With PET-MAD-S 1.6+D3(BJ) (machine-learned potential), we obtain for ordered In0.5Ga0.5Sb (C2, monoclinic) a bulk modulus of 46 GPa.

Calculations on ordered In0.2Al0.5Ga0.3Sb (Pm, monoclinic) with PET-OMat-S (machine-learned potential) yield a bulk modulus of 43 GPa.

With MACE-MPA-0+D3(BJ) (machine-learned potential), we obtain for ordered SnS1.5Te0.25Se0.25 (R3m, rhombohedral) a bulk modulus of 45 GPa.

Calculations on Cu3Co (Cmcm, orthorhombic) with MEAM (force field) yield a bulk modulus of 156 GPa.

With PET-OMat-S (machine-learned potential), we obtain for In4Al5Ni6 (R3, rhombohedral) a bulk modulus of 112 GPa.

Calculations on ReVSi4 (C2/m, monoclinic) with PET-OMat-S (machine-learned potential) yield a bulk modulus of 208 GPa.

Calculations on RhCuAl4 (I422) with PET-OMAD-S (machine-learned potential) yield a bulk modulus of 114 GPa.

Calculations on Nb3GaAl2N8 (Pm, monoclinic) with SevenNet-l3i5 (machine-learned potential) yield a bulk modulus of 106 GPa.

Calculations on PdNi2Pt2 (Cm, monoclinic) with PET-OMat-S (machine-learned potential) yield a bulk modulus of 203 GPa.

With MACE-MPA-0 (machine-learned potential), we obtain for Na2TeO3 (sodium tellurite) (P-3, trigonal) a bulk modulus of 31 GPa.

Calculations on ordered Li2Si0.5Ge0.5O3 (Cm, monoclinic) with MACE-MPA-0 (machine-learned potential) yield a bulk modulus of 75 GPa.

Calculations on BiSb3Se2S4 (Cm, monoclinic) with PET-OMAD-S+D3(BJ) (machine-learned potential) yield a bulk modulus of 47 GPa.

With GGA-PBE, we obtain for diamond cubic Si (Fd-3m) a bulk modulus of 89 GPa. Experiment gives it a bulk modulus of 98 GPa (cubic diamond, 298 K).

With GGA-PBEsol, we obtain for Au6AsPS6 (R3) a bulk modulus of 35 GPa.

Calculations on PbSnSi3Ge5 (P1, triclinic) with GFN1-xTB (tight binding) yield a bulk modulus of 70 GPa.

Calculations on Cu5Ag3 (I4/mmm) with EAM (force field) yield a bulk modulus of 143 GPa.

With DFT-LDA, we obtain for AlAgRbKF6 (F-43m, cubic) a bulk modulus of 69 GPa.

Calculations on zinc-blende Si0.5Ge0.5 with GGA-PBEsol yield a bulk modulus of 77 GPa.

Calculations on HfTiCN (P4mm, tetragonal) with GGA-PBEsol yield a bulk modulus of 269 GPa.

With GGA-PBEsol, we obtain for Mg3H2Cl4 (I4/mmm, tetragonal) a bulk modulus of 26 GPa.

With PET-OMat-S (machine-learned potential), we obtain for WAg4O4 (I4/mmm, tetragonal) a bulk modulus of 95 GPa.

Calculations on ordered Ta0.5Nb0.5As0.5P0.5 (Imm2, orthorhombic) with PET-OMAD-S (machine-learned potential) yield a bulk modulus of 180 GPa.

With GFN1-xTB (tight binding), we obtain for Si6SnGe5 (P31m, trigonal) a bulk modulus of 77 GPa.

With MACE-MPA-0 (machine-learned potential), we obtain for ordered In0.5GaAl0.5O3 (R3, rhombohedral) a bulk modulus of 184 GPa.

Calculations on ordered Cs0.25K0.75I0.5Br0.5 (I4/mmm, tetragonal) with GGA-PBE yield a bulk modulus of 11 GPa.

With MACE-MPA-0 (machine-learned potential), we obtain for Cd6ZnTe7 (Cm) a bulk modulus of 35 GPa.

Calculations on Ni2CoFe3 (Pmmm, orthorhombic) with MEAM (force field) (remark: doubtful: it relaxed to a cell whose proportions differ from the given one's by over 8%) yield a bulk modulus of 193 GPa.

Calculations on SnGe2Se2Te (P3m1, trigonal) with GGA-PBE yield a bulk modulus of 33 GPa.

Calculations on TiSnSrBaO6 (F-43m, cubic) with SevenNet-0+D3(BJ) (machine-learned potential) yield a bulk modulus of 160 GPa.

Calculations on NiCoFe (Imm2, orthorhombic) with MACE-MPA-0 (machine-learned potential) yield a bulk modulus of 172 GPa. Experiment gives NiCoFe (alloy, Fm-3m) a bulk modulus of 177 GPa (from single-crystal sound velocities).

With GGA-PBE, we obtain for AlGa2NP2 (Cm, monoclinic) a bulk modulus of 96 GPa.

Calculations on ordered Ga0.5Al0.5As0.5Sb0.5 (P3m1, trigonal) with MACE-MPA-0 (machine-learned potential) yield a bulk modulus of 56 GPa.